Calculated properties

Ba2MgSi2O7 in P-421m, (001) surface | band alignment in G0W0 (on r2SCAN's bands) (remark: about 3.3 eV less on a face of like energy) | ΔE$_c$ relative to CdTe (G0W0, most stable surface): 6.92 eV
Li2TiO2F in P-3m1 | r2SCAN | volume per atom: 8.8 Å3/atom
Ho$_3$ScO$_6$ (21$\bar{3}$4) surface in No. 148 | r2SCAN (remark: 4f levels left out) | semi-local DFT electron affinity (EA): 0.57 eV | semi-local DFT ionization potential (IP): 5.64 eV
La$_5$Pb$_3$ (10$\bar{1}$2) surface in No. 193 | r2SCAN+rVV10 | surface energy σ: 0.91 J/m²
Sc$_7$TaB$_{16}$ in No. 191 | r2SCAN | formation energy per atom: -0.93 eV atom⁻¹
CaCu$_3$S$_3$ (11$\bar{2}$6) surface in No. 148 | r2SCAN | surface energy σ: 0.48 J/m²
Nb$_{36}$GaSi$_{23}$ in No. 25 | r2SCAN | volume per atom: 15.9 Å3/atom
Ca$_2$CdN$_2$ in No. 139 | r2SCAN | lowest energy change on exchanging the positions of two dissimilar atoms: 2.73 eV
CaIrO3-type alumina | HSE06 | calculated E$_{gap}$: 6.55 eV; vs expt.: Al2O3 (α, R-3c): band gap 8.8 eV (300 K)
Y$_3$Mg$_2$CrS$_8$ in No. 166 | r2SCAN | compression modulus: 68 GPa
Cu2CeSi in Cmcm, no. 63, (131) slab | RPBE | energy of oxygen adsorption with the revised Perdew–Burke–Ernzerhof (RPBE) functional: -1.95 eV | *CO adsorption energy ΔE from RPBE: -1.08 eV | RPBE ΔΔE_ads (O − CO): -0.87 eV
BaCuScS3 in Cmcm, (130) surface | r2SCAN+rVV10 | surface energy σ: 0.61 J/m²
Zr$_3$InN in No. 63, interstitial hydrogen (H$_{i}$) | r2SCAN | binding energy (BE) of one additional H atom: 0.68 eV | lattice volume expansion due to a single hydrogen interstitial: 0.3 Å³ | change in total magnetic moment of the cell on adding one H atom: 0.00 μ_B
CdI2-type germanium ditelluride (0001) surface | r2SCAN+rVV10 | work function: 5.10 eV
Pt8(SO4)7(SeO4) in C2 | HSE06 | formation energy per atom: -0.90 eV atom⁻¹
CuIn$_3$P$_2$S$_2$ (001) surface in No. 115 | r2SCAN | surface energy σ: 0.28 J/m²
TlTaS3 in Pnma | r2SCAN+rVV10 | volume per atom: 23.0 Å3/atom; vs expt.: volume 22.97 Å³/atom (diffraction)
GaAl7N8 in Cm, Co on Al's site | the study of a defect (r2SCAN, against HSE06's band edges) | ΔH$_f$ of the defect at E$_F$ = E$_{VBM}$ + E$_g$/2 in its most favorable growth limit: 2.49 eV
Li2TiSiO5 in P4/nmm, ion: Cu, by: interstitial, directions: 1 | r2SCAN (on a learned potential's structures, which DFT didn't relax again where its forces were small, with any size correction from that potential's own relaxations) | interstitial Cu migration barrier along the lowest-energy path: 0.413 eV
Zr$_2$Zn$_3$Al (11$\bar{2}$0) surface in No. 166 | r2SCAN | surface energy σ: 1.78 J/m²
Ag4SnTe5 in I4/m | r2SCAN+rVV10 | compression modulus: 65 GPa
CeNi$_2$Si$_2$ in No. 139 | r2SCAN | magnetic moment per atom: 0.10 Bohr magnetons per atom
Ti$_4$TaIr (310) surface in No. 12 | r2SCAN | work function: 4.37 eV
Sr$_2$GaBr in No. 11 | r2SCAN+rVV10 | ρ: 4.28 g/cc | E$_{hull}$ (compound itself excluded from the hull): 0 meV atom⁻¹ | cohesive energy per atom: 3.27 eV atom⁻¹